First-principles data

In the lab, CdS (F-43m) shows a volume of 24.81 Å³/atom (diffraction). At the Stillinger-Weber (force field) level, CdS (P3m1) shows a volume per atom of 24.8 Å3/atom.